Within hybrid DFT (HSE06), CaPbTe₂ (space group R3̄m) is found to have a calculated bandgap energy of 2.0 eV.
Within DFT (r2SCAN), BaZn2Si2O7 (space group Cmcm) is found to have a V/N of 14 A^3/atom. When BaZn2Si2O7 (Cmc21) is measured, the volume is 13.93 Å³/atom (diffraction).
Within r²SCAN+rVV10, YNi₂Ge₂ (space group I4/mmm) is found to have a K0 of 133 GPa.
Within DFT (r2SCAN), the ScZr₄N (100) surface (space group C2/c) is found to have a vacuum work function of 3.5 eV.